Measurements on Ir (Fm-3m) find a product of resistivity and mean free path of 3.8 10⁻¹⁶ Ω m² (film, 295 K, by Fuchs' model, Fuchs-Sondheimer fit of resistivity against thickness). Calculations on fcc Ir [Fm-3m] (+4.5% shear strain between [001] and [110]) with PBEsol yield a mean density of states in a window of roughly ±0.2 eV centred on EF of 0.906 states/eV per atom, an average electron speed at the Fermi level of 7.864 10⁵ m/s, an isotropically averaged Drude plasma energy of 10.77 eV, a ⟨ρλ⟩ (orientational average) of 3.649 10⁻¹⁶ Ω m², a ΔE vs. the undeformed cell of 25.98 meV/atom and a shearing stress of 13.18 GPa.
With LDA, we obtain for CsCl-type CaTl [Pm-3m] a mean density of states in a window of roughly ±0.2 eV centred on EF of 0.473 states/eV per atom, an average electron speed at the Fermi level of 9.014 10⁵ m/s, a Voigt–Reuss–Hill shear modulus of 21.93 GPa, a Hill Young's modulus EH of 56.24 GPa, a C11 of 56.58 GPa and a C12 of 36.26 GPa.
With PBEsol, we obtain for Pd₂ZrSi₂ (palladium zirconium silicide) [I4/mmm, tetragonal] (on the lattice of Fe2ZrSi2) a mean density of states in a window of roughly ±0.2 eV centred on EF of 0.421 states/eV per atom.
When unstrained Sn (I41/amd) is measured, the shear modulus is 20.8 GPa (polycrystal, rolled) and the Young's modulus is 44.3 GPa (298 K). When unstrained Sn (tetragonal, I41/amd) is measured, the Poisson's ratio is 0.33 (298 K). Calculations on α-tin (+4.5% biaxial strain in the (001) plane) with PBEsol yield a mean density of states in a window of roughly ±0.2 eV centred on EF of 0.118 states/eV per atom, a Voigt–Reuss–Hill shear modulus of 20.24 GPa, a Hill Young's modulus EH of 50.82 GPa, a ΔE vs. the undeformed cell of 22.38 meV/atom, an avg. in-plane stress (+ = tension) of 2.255 GPa and a νH of 0.255.
Calculations on NiRuAl2 [P4/mmm] with LDA yield a mean density of states in a window of roughly ±0.2 eV centred on EF of 0.347 states/eV per atom, an average electron speed at the Fermi level of 5.388 10⁵ m/s, a Voigt–Reuss–Hill shear modulus of 117.0 GPa, a Hill Young's modulus EH of 295.7 GPa, a C11 of 331.9 GPa and a C12 of 150.4 GPa.
With PBEsol, we obtain for TiPd2Al [Fm-3m] (on the lattice of ZrPd2Al) a mean density of states in a window of roughly ±0.2 eV centred on EF of 0.909 states/eV per atom and an average electron speed at the Fermi level of 2.899 10⁵ m/s.
When unstrained TiN (Fm-3m) is measured, the plasma energy is 7 eV. Calculations on rock-salt TiN [Fm-3m] (+3.6% uniaxial strain along [001]) with r2SCAN yield a mean density of states in a window of roughly ±0.2 eV centred on EF of 0.423 states/eV per atom, an average electron speed at the Fermi level of 7.042 10⁵ m/s, an isotropically averaged Drude plasma energy of 7.718 eV, a bare in-plane plasma frequency ωp,ab of 7.852 eV, a Drude ħω_p (c-axis component) of 7.443 eV and a ⟨ρλ⟩ (orientational average) of 6.044 10⁻¹⁶ Ω m².
With PBE, we obtain for BaGe [Cmcm] (on the lattice of BaSi) a mean density of states in a window of roughly ±0.2 eV centred on EF of 0.359 states/eV per atom and an average electron speed at the Fermi level of 3.474 10⁵ m/s.
With PBEsol, we obtain for intermetallic AgAu₃ [P3̄m1, trigonal] a mean density of states in a window of roughly ±0.2 eV centred on EF of 0.283 states/eV per atom, an average electron speed at the Fermi level of 12.59 10⁵ m/s, an isotropically averaged Drude plasma energy of 8.423 eV, a bare in-plane plasma frequency ωp,ab of 8.795 eV, a Drude ħω_p (c-axis component) of 7.625 eV and a ⟨ρλ⟩ (orientational average) of 8.915 10⁻¹⁶ Ω m².
With optB86b-vdW, we obtain for intermetallic ScAg₂ [I4/mmm, tetragonal] (on the lattice of ScCu2) a mean density of states in a window of roughly ±0.2 eV centred on EF of 0.330 states/eV per atom and an average electron speed at the Fermi level of 5.597 10⁵ m/s.
With PBE, we obtain for hcp strontium [P6₃/mmc, hexagonal] a mean density of states in a window of roughly ±0.2 eV centred on EF of 1.375 states/eV per atom and an average electron speed at the Fermi level of 2.501 10⁵ m/s.
Calculations on niobium diantimonide [C2/m, monoclinic] with optB88-vdW yield a mean density of states in a window of roughly ±0.2 eV centred on EF of 0.147 states/eV per atom.